HSE run on InGa2N2As (Imm2), +0.75% biaxial strain in the (001) plane finished: computed electronic band gap = 0.00 eV
DD-RSH-CAM run on TlSiS3 (P-31m, No. 162) finished: computed electronic band gap = 1.27 eV
r²SCAN run on YTiGe (P4/nmm, No. 129) finished: computed electronic band gap = 0.00 eV
r²SCAN run on MgSc2Ga (P4/mmm, No. 123) finished: computed electronic band gap = 0.00 eV
GGA-PBEsol run on Ba2ZrSnO6 (Fm-3m) finished: computed electronic band gap = 4.10 eV [experiment: BaZr0.5Sn0.5O3 (alloy, Pm-3m): band gap = 4.2 eV (UV-vis diffuse reflectance at room temperature)]
HSE run on BaHfRhP2 (F222, No. 22) finished: computed electronic band gap = 0.00 eV
HSE run on GeO2 (P2_1/c, No. 14) finished: computed electronic band gap = 5.55 eV [experiment: GeO2 (rutile, P42/mnm): band gap = 4.68 eV (10 K, optical absorption)]
HSE run on InAlPAs (R3m, No. 160) finished: computed electronic band gap = 2.06 eV
HSE run on AgIn3P2Se2 (P-4m2, No. 115) finished: computed electronic band gap = 0.95 eV
HSE run on CoNiGeSi3 (R3m, No. 160) finished: computed electronic band gap = 0.00 eV
vdW-DF-C09 run on BaIrGe3 (I4mm) finished: computed electronic band gap = 0.00 eV
HSE12s run on MgCuO2 (Cmme, No. 67) finished: computed electronic band gap = 0.00 eV
OFR2 run on VNi (P2_1/m, No. 11) finished: computed electronic band gap = 0.00 eV
HSE run on Sc2SSe2 (Immm, No. 71), (001) plane strained biaxially by -1.5% finished: computed electronic band gap = 1.08 eV
AM05 run on c-BAs, P = 3 GPa finished: computed electronic band gap = 1.09 eV [experiment: BAs (zincblende, F-43m) at ambient pressure: band gap = 1.83 eV (single crystal, UV-Vis transmission)]
HSE run on In4AsSb3 (I-42m) finished: computed electronic band gap = 0.26 eV
r²SCAN run on BaLaIr2Ge2 (P4mm, No. 99) finished: computed electronic band gap = 0.00 eV
HSE run on Cu2AlInSeSTe2 (P1, No. 1) finished: computed electronic band gap = 1.40 eV
HSEsol run on Mg5SeTe4 (I-4m2), -1% biaxial strain in the (001) plane finished: computed electronic band gap = 2.93 eV
HISS run on Ni3Zn3Ge (R-3m) finished: computed electronic band gap = 0.00 eV
DD-RSH-CAM run on Cd2Zn3S2Te3 (R3m, No. 160), (0001) plane strained biaxially by +2.4% finished: computed electronic band gap = 1.36 eV
HSE run on MgSc2SiO6 (I4/m, No. 87) finished: computed electronic band gap = 4.50 eV
optPBE-vdW run on HfFe5 (F-43m), at 7.5 GPa finished: computed electronic band gap = 0.00 eV
LDA run on Ag3LiS2 (R-3m, No. 166) finished: computed electronic band gap = 2.09 eV